Computed values

beta-PbO (space group Pbcm)
functional: DFT-LDA
calculated min. direct gap: 2.212 eV
experimental value: PbO (P4/nmm): smallest direct gap = 2.84 eV (300 K, optical absorption)

Y2ReRu2 (space group Immm)
functional: r²SCAN+rVV10
calculated bandgap energy: 0.00 eV

FeIr3 (space group I4/mmm)
functional: r²SCAN+rVV10
density of states within about 0.2 eV of the Fermi energy: 0.664 states/eV per atom
average Fermi velocity: 4.459 10⁵ m/s
near-E_F spin polarization: 3.61 %
largest atomic spin magnetic moment: 3.200 μ_B

NbSn2SSe5 (space group P3m1), pressurized to 1.5 GPa
functional: rev-vdW-DF2
average volume per atom: 23.2 Å3/atom

potassium hexafluorostannate (K2SnF6) (space group Fm-3m)
functional: DFT (PBEsol)
remark: doubtful
hole conductivity effective mass (directional harmonic mean): 4.075 m_e

Mg6SnSiNF (space group F-43m), -0.8% uniaxial deformation along [111]
functional: LDA+SOC
calculated bandgap energy: 0.00 eV

Ni3Sn-type Ni3In, pressurized to 16 GPa
functional: r2SCAN meta-GGA
average volume per atom: 11.7 Å3/atom

MoCo3 (space group R-3m)
functional: r2SCAN meta-GGA
ρ: 10.00 g cm⁻³
avg. NN distance r_NN: 2.476 Å
unit-cell edge length a: 5.046 Å
c-axis length: 18.48 Å
average distance from the Mo site to its 12 nearest neighbors: 2.529 Å